Ni<sub>8</sub>N (space group Fm-3m), +0.5% [001] uniaxial strain by MACE-MPA-0 (machine-learned potential) → cell volume per atom 10 A^3/atom
NbMn<sub>2</sub>Te<sub>6</sub> (space group C2/m), +0.8% biaxial strain parallel to (010) by rVV10 → cell volume per atom 27 A^3/atom
Nb<sub>4</sub>Ta<sub>3</sub>Mo<sub>2</sub> (space group P-3m1), P = 2 GPa by DFT-PBEsol → cell volume per atom 17 A^3/atom
In2AlGa5P6Bi2 (space group Pm) by PET-MAD-S 1.6 (machine-learned potential) → cell volume per atom 24 A^3/atom
InGa<sub>6</sub>P<sub>7</sub> (space group R3m) by DFT (r2SCAN) → cell volume per atom 21 A^3/atom
AgPbI<sub>3</sub> (space group Cmcm) by AM05 → cell volume per atom 35 A^3/atom
RuO<sub>4</sub> (space group C2/c), P = 2 GPa by rev-vdW-DF2 → cell volume per atom 14 A^3/atom
La2PdZnO6 (space group R-3) by SCAN+rVV10 → cell volume per atom 12 A^3/atom
C<sub>10</sub>H<sub>2</sub>I<sub>2</sub>O<sub>2</sub>S<sub>2</sub> (space group P2<sub>1</sub>/c), P = 6 GPa by r2SCAN+D4 → cell volume per atom 13 A^3/atom [experimental value: C10H2I2O2S2 (P21/c) at ambient pressure: volume 16.37 Å³/atom (93 K, diffraction)]
In<sub>2</sub>Ga<sub>2</sub>ZnCuO<sub>8</sub> (space group Pm), -1% [010] uniaxial strain by DFT-PBEsol → cell volume per atom 12 A^3/atom
XeF<sub>2</sub> (space group I4/mmm), +1.5% [001] uniaxial strain by rVV10 → cell volume per atom 21 A^3/atom
Sr<sub>2</sub>Cu<sub>2</sub>O<sub>5</sub> (space group Pbam) by PET-OMAD-S (machine-learned potential) → cell volume per atom 12 A^3/atom
I<sub>3</sub>F (space group Cmc2<sub>1</sub>) by PET-MAD-S 1.6+D3(BJ) (machine-learned potential) → cell volume per atom 36 A^3/atom
GdScP<sub>2</sub> (space group R-3m) by MACE-MPA-0 (machine-learned potential) → cell volume per atom 21 A^3/atom
B2 RhGa by rSCAN → cell volume per atom 14 A^3/atom [experimental value: volume 13.55 Å³/atom (diffraction)]
RaMgBiH (space group P3m1) by hybrid DFT (HSE06) → cell volume per atom 28 A^3/atom
YIr<sub>2</sub>In (space group P6<sub>3</sub>/mmc) by DFT (r2SCAN) → cell volume per atom 20 A^3/atom
HfCo<sub>4</sub>Ge<sub>6</sub> (space group I-42m), +1% [110] uniaxial strain by MACE-MPA-0 (machine-learned potential) → cell volume per atom 15 A^3/atom
Ga2Al4P5As (space group Cm) by DFT-PBEsol → cell volume per atom 21 A^3/atom
MoSbBi (space group C2/m) by rev-vdW-DF2 (remark: doubtful: it relaxed to a cell whose proportions differ from the given one's by over 8%) → cell volume per atom 25 A^3/atom
Cu2ZnY2S5 (space group Cm) by DFT-PBEsol → cell volume per atom 21 A^3/atom
KSnAs (space group P63mc), +1% biaxial strain in the (10-10) plane by DFT (r2SCAN) → cell volume per atom 32 A^3/atom [experimental value: unstrained KSnAs (P63mc): volume 31.21 Å³/atom (diffraction)]
Li5HCl4 (space group I4/mmm) by PET-MAD-S 1.6 (machine-learned potential) → cell volume per atom 16 A^3/atom
ordered W<sub>0.5</sub>Mo<sub>0.5</sub>S<sub>2</sub> (space group P-6m2) by rev-vdW-DF2 → cell volume per atom 18 A^3/atom
Co5Pd2 (space group Immm), no spin by DFT-PBEsol → cell volume per atom 11 A^3/atom
Nb4Au3 (space group P6/mmm) by r2SCAN+D3(BJ)-ATM → cell volume per atom 18 A^3/atom
ilmenite NiTiO<sub>3</sub> by rigid-ion Morse (force field) → cell volume per atom 10 A^3/atom [experimental value: volume 10.11 Å³/atom (diffraction)]
Nb<sub>2</sub>AlN (space group P6<sub>3</sub>/mmc), -1.2% biaxial strain parallel to (10-10) by hybrid DFT (HSE06) → cell volume per atom 14 A^3/atom
MgCoPd<sub>2</sub>B (space group P4/mmm) by PET-OMat-S (machine-learned potential) → cell volume per atom 13 A^3/atom
FePdNi<sub>6</sub> (space group P4/mmm) by hybrid DFT (HSE06) (remark: doubtful) → cell volume per atom 12 A^3/atom
In<sub>3</sub>AlNAs<sub>3</sub> (space group P3m1) by PET-OMat-S (machine-learned potential) → cell volume per atom 24 A^3/atom
SrCu<sub>2</sub>SiS<sub>4</sub> (space group P-42c) by DFT (r2SCAN) → cell volume per atom 21 A^3/atom